Computed values

Task: estimate the r²SCAN+D3(BJ) result for a substitutional Pb impurity at the Ta site in 2H-TaS2 (1 in 8).
Answer: lattice constant a 3.389 angstrom, lattice parameter c 12.14 angstrom, average nearest-neighbor distance at the 6-coordinate dopant site 2.677 angstrom and relative change in volume per atom 4.601 %

Q: What does PET-OMat-S+D3(BJ) (machine-learned potential) give for monoclinic YClBr2 (C2/m)?
A: The bulk modulus B0 is 11 GPa.

Q: What does HSE06 give for a slab cut parallel to the (010) plane of NbW (about 11 Å thick ({100} on the underlying cubic axes), with Mo for the outermost W)?
A: The electronic DOS in a window of about ±0.2 eV centered on the Fermi energy is 0.598 states/eV per atom.

Q: What does HSE06 give for a neutral Ru vacancy in MoRu4Al3 (P4/mmm) (32-atom cell)?
A: The electronic DOS in a window of about ±0.4 eV centered on the Fermi energy is 0.264 states/eV per atom.

Q: What does HSE06 give for Cu substituting for Zn in ZnTa2N4 (I41/amd) (1 in 4) (remark: doubtful: it includes the strain energy of another functional's geometry)?
A: The substitutional energy is 2.62 eV.

Q: What does PBEsol give for orthorhombic Ti2NbSn (1 1 0) (Ama2) (6.4 Å film)?
A: The surface energy σ is 1.94 J m-2.

Q: What does MACE-MPA-0 (machine-learned potential) give for trigonal Hf3NbAl2C2 (P3m1) (remark: without LO-TO splitting)?
A: The highest phonon wavenumber at q = 0 (without LO–TO splitting) is 500 cm⁻¹.

Q: What does HSE06 give for the (11-20) surface of LaYS2 (R-3m) (3.9 Å film)?
A: The work function φ is 2.38 eV.

Q: What does HSEsol give for trigonal WTi2O6 (10-10) (P-31m) (17.2 Å film)?
A: The maximum site-projected spin moment is 0.691 μB.

Q: What does HSE06 give for CaMg2Cu2 (P-1)?
A: The cell volume per atom is 22.0 Å^3/atom.

Q: What does GW (G0W0@r²SCAN) give for a substitutional N impurity at the O site in monoclinic SrHOBr (C2/m) (1 in 8) (remark: doubtful)?
A: The calculated largest energy gap near the Fermi level is 3.792 eV.

Task: estimate the rVV10 result for a neutral vacancy on the S sublattice (site 4 of 4) in orthorhombic Zr2NbMoS8 (Imm2) (24-atom cell, from the pure elements).
Answer: E_f 2.91 eV

Q: What does PET-MAD-S 1.6 (machine-learned potential) give for orthorhombic OsGa2 (Fddd)?
A: The cell volume per atom is 14.1 Å^3/atom.

Q: What does r2SCAN give for NiCr2O4 (I41/amd)?
A: The electronic DOS in a window of about ±0.4 eV centered on the Fermi energy is 0.505 states/eV per atom, the electron spin polarization in an energy window around EF is -40.90 % and the maximum site-projected spin moment is 2.601 μB.
Measurements on NiCr2O4 (Fddd) find an ordered moment of 1.83 μB (for Ni, 2 K, neutron powder diffraction).

Q: What does r2SCAN give for A15 Cr3Rh (Pm-3n)?
A: The lattice constant a is 4.593 angstrom.
In experiments on it, a = 4.674 Å (A15, annealed at 1020 C for 450 h).

Task: estimate the HSE06 result for orthorhombic Hf5Ru6Sn (0 0 1) (Immm) (6.8 Å film) (remark: doubtful: it includes the strain energy of another functional's geometry).
Answer: surface energy σ 2.92 J m-2